r2SCAN predicts that CaCo₃Ge₄O₁₂ in C2 has a magnetization M of 0.5 μB per atom. rev-vdW-DF2 predicts that VOCl in Pmmn has a magnetization M of 0.7 μB per atom. PBE gives La₄Ni₃Sn₈ in Pmm2 a magnetization M of 0.0 μB per atom. r2SCAN predicts that MoSiO4 in Cmmm has a magnetization M of 0.0 μB per atom. r2SCAN0 predicts that CoCl₂ in C2/m (in the MnCl₂ lattice) has a magnetization M of 0.0 μB per atom. WC predicts that AuNi₃ in R3̄m (in the AuCu₃ lattice) has a magnetization M of 0.4 μB per atom. In experiments on unstrained Ni0.75Au0.25 (alloy, Fm-3m), the saturation moment per atom is 0.32 μB (quenched solid solution, from saturation magnetisation extrapolated to 0 K). PBE gives SrCaRu2O6 in I-42m (-1.5% uniaxial strain along [100]) a magnetization M of 0.4 μB per atom. LDA gives BaFeO3 in Pm-3m (+1.5% shear strain between [001] and [110]) a magnetization M of 0.7 μB per atom. When unstrained BaFeO3 (cubic perovskite, Pm-3m) is measured, the saturation moment per atom is 0.7 μB (powder, in a saturating field, magnetisation). PW91 predicts that Fe₂PtNi in Pmmm (in the Fe₂PtPd lattice) has a magnetization M of 1.7 μB per atom. HSE06 gives EuCO₃ in R3m (at 12 GPa) a magnetization M of 1.4 μB per atom. PBE gives Co₄AlGe in P6̄m2 a magnetization M of 0.5 μB per atom. PBE gives CoNiZnSn in P4mm ((001) plane strained biaxially by -2.4%) a magnetization M of 0.2 μB per atom.